{"compound": "Cu2Te2S", "space_group": "C2/m", "system": "-3% biaxial strain in the (001) plane", "method": "r2SCAN", "lattice constant a [Å]": 16.22, "lattice constant b [Å]": 3.834, "lattice constant c [Å]": 7.135, "density [g/cm³]": 6.204, "mean distance to the nearest neighbour [Å]": 2.385, "shortest distance from S to its first shell of neighbours [Å]": 2.235}
{"compound": "cubic perovskite TaKO3", "method": "r2SCAN", "lattice constant a [Å]": 3.996, "density [g/cm³]": 6.976, "mean distance to the nearest neighbour [Å]": 2.163, "shortest distance from Ta to its first shell of neighbours [Å]": 1.998, "longest distance from Ta to its first shell of neighbours [Å]": 1.998, "experimental value": "a = 3.989 Å (cubic perovskite), density = 7.012 g/cm³ (cubic perovskite)"}
{"compound": "NiPtCoMn", "space_group": "Pmmm", "method": "r2SCAN", "lattice constant a [Å]": 3.656, "lattice constant b [Å]": 3.742, "lattice constant c [Å]": 3.765, "density [g/cm³]": 11.85, "mean distance to the nearest neighbour [Å]": 2.616, "shortest distance from Co to its first shell of neighbours [Å]": 2.616}
{"compound": "CdCs2S2", "space_group": "Ibam", "method": "HSE06", "lattice constant a [Å]": 7.489, "lattice constant b [Å]": 13.96, "lattice constant c [Å]": 6.788, "density [g/cm³]": 4.139, "mean distance to the nearest neighbour [Å]": 2.972, "mean distance from S to its 2 nearest neighbours [Å]": 2.586}
{"compound": "PdAu2Zn", "space_group": "P4mm", "method": "r2SCAN", "remark": "doubtful: two programs disagree under PBEsol", "lattice constant a [Å]": 2.953, "lattice constant c [Å]": 7.251}
{"compound": "IrLiS2", "space_group": "P-3m1", "method": "r2SCAN", "lattice constant a [Å]": 3.619, "density [g/cm³]": 6.892, "mean distance to the nearest neighbour [Å]": 2.461}
{"compound": "InGa2BAs4", "space_group": "Pm", "method": "r2SCAN", "lattice constant a [Å]": 6.843, "lattice constant b [Å]": 3.918, "lattice constant c [Å]": 6.907, "density [g/cm³]": 5.402, "mean distance to the nearest neighbour [Å]": 2.301, "β of the conventional cell [°]": 110.3}
{"compound": "NbLuO4", "space_group": "I41/amd", "system": "at 6 GPa", "method": "r2SCAN", "lattice constant a [Å]": 7.043, "lattice constant c [Å]": 6.532, "density [g/cm³]": 6.803, "mean distance to the nearest neighbour [Å]": 1.890, "mean distance from the Nb site to its 4 nearest neighbours [Å]": 1.830}
{"compound": "SrBa2S3", "space_group": "P-3m1", "method": "HSE06", "lattice constant a [Å]": 4.441, "lattice constant c [Å]": 10.90, "density [g/cm³]": 4.089, "mean distance to the nearest neighbour [Å]": 3.125, "mean distance from S to its 6 nearest neighbours [Å]": 3.143}
{"compound": "ordered RhCd0.5Hg1.5", "space_group": "Cmmm", "system": "-1.5% uniaxial strain along [010]", "method": "r2SCAN", "lattice constant a [Å]": 4.243, "lattice constant b [Å]": 12.69, "lattice constant c [Å]": 3.992, "density [g/cm³]": 14.22, "mean distance to the nearest neighbour [Å]": 2.837, "shortest distance from Cd to its first shell of neighbours [Å]": 2.905}
{"compound": "GaAgSc", "space_group": "Cmcm", "method": "r2SCAN", "lattice constant a [Å]": 4.460, "lattice constant b [Å]": 7.718, "lattice constant c [Å]": 6.421, "density [g/cm³]": 6.689, "mean distance to the nearest neighbour [Å]": 2.725, "mean distance from Sc to its 14 nearest neighbours [Å]": 3.059}
{"compound": "In3GaAlSb5", "space_group": "R3m", "method": "r2SCAN", "lattice constant a [Å]": 4.523, "lattice constant c [Å]": 55.46, "density [g/cm³]": 5.324, "mean distance to the nearest neighbour [Å]": 2.732, "shortest distance from Sb to its first shell of neighbours [Å]": 2.658, "longest distance from Sb to its first shell of neighbours [Å]": 2.841}
{"compound": "CdBeSeTe", "space_group": "Pmm2", "system": "+1.5% biaxial strain in the (100) plane", "method": "HSE06", "lattice constant a [Å]": 4.002, "lattice constant b [Å]": 4.192, "lattice constant c [Å]": 6.153, "density [g/cm³]": 5.276, "mean distance to the nearest neighbour [Å]": 2.455, "shortest distance from Te to its first shell of neighbours [Å]": 2.487}
{"compound": "alpha-Sn", "system": "+2% biaxial strain in the (111) plane", "method": "r2SCAN", "lattice constant a [Å]": 6.632, "density [g/cm³]": 5.409, "mean distance to the nearest neighbour [Å]": 2.851, "shortest distance from Sn to its first shell of neighbours [Å]": 2.851, "longest distance from Sn to its first shell of neighbours [Å]": 2.879, "strain normal to the (111) plane [%]": -1.105, "experimental value": "unstrained Sn (cubic (FCC lattice), Fd-3m): a = 6.491 Å; unstrained Sn (gray tin, Fd-3m): density = 5.75 g/cm³"}
{"compound": "fluorite-type Al2Pt", "method": "r2SCAN", "lattice constant a [Å]": 5.905, "density [g/cm³]": 8.036, "mean distance to the nearest neighbour [Å]": 2.557, "mean distance from Pt to its 8 nearest neighbours [Å]": 2.557, "experimental value": "a = 5.927 Å (polycrystal, Guinier powder XRD), density = 7.963 g/cm³ (X-ray)"}
{"compound": "GaAl6P6As", "space_group": "R3m", "method": "HSE06", "lattice constant a [Å]": 3.891, "lattice constant c [Å]": 66.74, "density [g/cm³]": 2.803, "mean distance to the nearest neighbour [Å]": 2.375}
{"compound": "Pt2CuAl", "space_group": "P4/mmm", "method": "r2SCAN", "lattice constant a [Å]": 3.971, "lattice constant c [Å]": 3.488, "density [g/cm³]": 14.51, "mean distance to the nearest neighbour [Å]": 2.643}
{"compound": "Rh2O3(II)-type In2O3", "system": "-3% biaxial strain in the (010) plane", "method": "HSE06", "lattice constant a [Å]": 7.729, "lattice constant b [Å]": 5.646, "lattice constant c [Å]": 5.429, "density [g/cm³]": 7.785, "mean distance to the nearest neighbour [Å]": 2.107, "shortest distance from O to its first shell of neighbours [Å]": 2.106, "experimental value": "In2O3 (Pbcn): a = 7.929, b = 5.482, c = 5.59 Å (powder, on the paper's own axes); unstrained In2O3 (bcc, Ia-3): density = 7.18 g/cm³"}
{"compound": "Ti2C", "space_group": "P-3m1", "method": "r2SCAN", "lattice constant a [Å]": 3.059, "lattice constant c [Å]": 4.915, "density [g/cm³]": 4.492, "mean distance to the nearest neighbour [Å]": 2.113, "mean distance from Ti to its 3 nearest neighbours [Å]": 2.113}
{"compound": "AlCu2Pt", "space_group": "F-43m", "method": "r2SCAN", "lattice constant a [Å]": 5.937, "density [g/cm³]": 11.08, "mean distance to the nearest neighbour [Å]": 2.571}
{"compound": "Nb3Li2NaO6", "space_group": "Cm", "method": "r2SCAN", "lattice constant a [Å]": 5.057, "lattice constant b [Å]": 8.758, "lattice constant c [Å]": 5.759, "density [g/cm³]": 5.604, "mean distance to the nearest neighbour [Å]": 2.126, "β of the conventional cell [°]": 107.0}
{"compound": "ScSCl", "space_group": "Pmmn", "method": "HSE06+D3", "lattice constant a [Å]": 3.680, "lattice constant b [Å]": 5.087, "lattice constant c [Å]": 7.600, "density [g/cm³]": 2.625, "mean distance to the nearest neighbour [Å]": 2.520, "mean distance from S to its 4 nearest neighbours [Å]": 2.567}
{"compound": "RbCsH4N2", "space_group": "Pm", "system": "+1.5% biaxial strain in the (001) plane", "method": "r2SCAN", "lattice constant a [Å]": 5.074, "lattice constant b [Å]": 4.160, "lattice constant c [Å]": 6.530, "density [g/cm³]": 3.063, "mean distance to the nearest neighbour [Å]": 1.521, "shortest distance from H to its first shell of neighbours [Å]": 1.024}
{"compound": "Ba2InO3Br", "space_group": "P4/nmm", "method": "r2SCAN", "lattice constant a [Å]": 4.261, "lattice constant c [Å]": 15.61, "density [g/cm³]": 6.064, "mean distance to the nearest neighbour [Å]": 2.437}
{"compound": "Pt2RbKCs2C4", "space_group": "Cm", "system": "-1% biaxial strain in the (010) plane", "method": "HSE06", "lattice constant a [Å]": 14.03, "lattice constant b [Å]": 5.579, "lattice constant c [Å]": 9.493, "density [g/cm³]": 5.027, "mean distance to the nearest neighbour [Å]": 2.179, "shortest distance from Rb to its first shell of neighbours [Å]": 3.277}
{"compound": "SnCGeSi5", "space_group": "Pmm2", "method": "r2SCAN", "lattice constant a [Å]": 3.779, "lattice constant b [Å]": 7.601, "lattice constant c [Å]": 5.327, "density [g/cm³]": 3.731, "mean distance to the nearest neighbour [Å]": 2.203, "shortest distance from Ge to its first shell of neighbours [Å]": 2.182}
{"compound": "W3Ti", "space_group": "Fm-3m", "method": "r2SCAN", "lattice constant a [Å]": 6.328, "density [g/cm³]": 15.71, "mean distance to the nearest neighbour [Å]": 2.740}
{"compound": "V2WMo2", "space_group": "R-3m", "method": "r2SCAN", "lattice constant a [Å]": 4.349, "lattice constant c [Å]": 13.42, "density [g/cm³]": 10.82, "mean distance to the nearest neighbour [Å]": 2.655}
{"compound": "CO2", "space_group": "C2", "system": "-3% biaxial strain in the (001) plane", "method": "r2SCAN", "lattice constant a [Å]": 5.853, "lattice constant b [Å]": 9.668, "lattice constant c [Å]": 4.030, "density [g/cm³]": 2.782, "mean distance to the nearest neighbour [Å]": 1.374, "shortest distance from O to its first shell of neighbours [Å]": 1.361, "experimental value": "unstrained CO2 (solid, Pa-3): density = 1.6 g/cm³ (solid CO2, low temperature)"}
{"compound": "Al3CuTi2", "space_group": "R-3m", "system": "+2.25% biaxial strain in the (11-20) plane", "method": "r2SCAN", "lattice constant a [Å]": 5.225, "lattice constant c [Å]": 12.11, "density [g/cm³]": 4.248, "mean distance to the nearest neighbour [Å]": 2.655, "shortest distance from Al to its first shell of neighbours [Å]": 2.506, "longest distance from Al to its first shell of neighbours [Å]": 2.613}
{"compound": "VCa2AsO7", "space_group": "Cm", "system": "+0.5% uniaxial strain along [100]", "method": "r2SCAN", "lattice constant a [Å]": 7.195, "lattice constant b [Å]": 9.269, "lattice constant c [Å]": 4.916, "density [g/cm³]": 3.293, "mean distance to the nearest neighbour [Å]": 1.803, "shortest distance from V to its first shell of neighbours [Å]": 1.687}
{"compound": "Ag4Al", "space_group": "Immm", "system": "at 10 GPa", "method": "r2SCAN", "lattice constant a [Å]": 2.851, "lattice constant b [Å]": 3.827, "lattice constant c [Å]": 14.27, "density [g/cm³]": 9.777, "mean distance to the nearest neighbour [Å]": 2.763, "shortest distance from Al to its first shell of neighbours [Å]": 2.750}